Task: estimate the PBE+D3 result for rock-salt MgS in Fm-3m (ε_biax = +3% in the (001) plane).
Answer: volume 18.3 Å^3/atom
When unstrained MgS (Fm-3m) is measured, the volume is 17.61 Å³/atom (diffraction).

Q: What does DFT-PBE give for AlCNi3 in Pm-3m (on the lattice of MgCNi3)?
A: The lowest zone-centre optic mode frequency (negative when imaginary) is 95.78 cm⁻¹.

Task: estimate the DFT-PBE result for hcp Co in P6_3/mmc (ε_biax = +0.8% in the (0001) plane).
Answer: near-Fermi-level density of states (DOS, window half-width ≈ 0.2 eV) 0.883 states/eV per atom, average band velocity magnitude at EF 3.322 10⁵ m/s, spin polarization ratio near the Fermi energy -64.63 %, max. atomic spin moment ms 1.673 Bohr magnetons, strain energy per atom 2.163 meV atom⁻¹ and ⟨σ∥⟩ (tension positive) 3.555 GPa
Experiment gives unstrained Co (P63/mmc) an ordered moment of 1.71 μB (powder, for Co).

Task: estimate the DFT-PBEsol result for ScInSi2O7 in C2 (ε_biax = +2% in the (001) plane).
Answer: strain energy per atom 5.980 meV atom⁻¹ and ⟨σ∥⟩ (tension positive) 4.184 GPa